At the PBE+U level, Sr$_3$MnRhO$_6$ (C2/c) shows a volume of 13.9 Å³/atom. At the DFT-r2SCAN level, Ru$_4$Pt$_2$NiAl$_7$ (P4mm) (under uniaxial strain of -1.6% in the [110] direction) shows a mean transverse strain of 0.417 %. At the PBE0 level, AgBiPCl (Pmn21) (+1.5% uniaxial strain along [100], other dimensions held) shows a calculated band gap of 1.57 eV. According to PBE+D3, BiLuO$_3$ (P3m1) has a bulk modulus of 129 GPa. According to LDA+U, ordered Sr$_{0.5}$Ca$_{0.5}$SnO$_3$ (P4/mmm) (remark: doubtful) has a hole mass (harmonic mean over directions) of 1.028 m_e. According to DFT-PBE, tetragonal Hf1 Nb1 O6 Sr2 (I4/m) (-2.25% biaxial strain in the (100) plane) has a calculated band gap of 0.00 eV. According to DFT-PBEsol, InAs ((111)-plane biaxial strain: +2.4%) has an energy relative to the unstrained cell of 10.77 meV/atom and a mean in-plane stress, positive in tension of 2.519 GPa. According to DFT-PBEsol, Ni4Cd3Si3 (Pm) has a density of states within about 0.2 eV of the Fermi level of 0.283 states/eV per atom. At the SevenNet-0 (machine-learned potential) level, ordered Hf$_{0.2}$Zr$_{0.4}$Ti$_{0.4}$N (I4/mmm) ((110)-plane biaxial strain: -1.2%) shows a volume of 11.0 Å³/atom. According to MACE-MPA-0+D3(BJ) (machine-learned potential), Y$_3$GaO$_6$ (Cmc2$_1$) (under uniaxial strain of -0.5% in the [001] direction) has an energy relative to the unstrained cell of 0.254 meV/atom and a uniaxial stress, positive in tension of -1.215 GPa. According to PBE+SOC, ordered Sn$_{0.5}$Ge$_{0.5}$S (P2$_1$/m) (remark: doubtful: it includes the strain energy of another functional's geometry) has an energy of formation of -0.37 eV/atom. At the PBEsol+D3 level, Sn2GeSi3N8 (C2) (-0.8% biaxial strain in the (001) plane) shows a calculated smallest direct gap of 1.907 eV. At the AM05 level, BaSr$_2$Zr$_3$O$_9$ (P$\bar{3}$m1) shows a hole mass (harmonic mean over directions) of 1.216 m_e. According to revPBE, LiNbO$_3$ (Pm$\bar{3}$m) has a volume of 12.5 Å³/atom. As measured, LiNbO3 (R3c) has a volume of 10.61 Å³/atom (293 K, diffraction). At the PBE+SOC level, a two-dimensional crystal of NiSe (under an in-plane biaxial strain of +4%) shows a density of states within about 0.2 eV of the Fermi level of 1.089 states/eV per atom. According to DFT (LDA), InVTe$_4$ (P2/m) ((001)-plane biaxial strain: +0.75%) has a calculated band gap of 0.00 eV.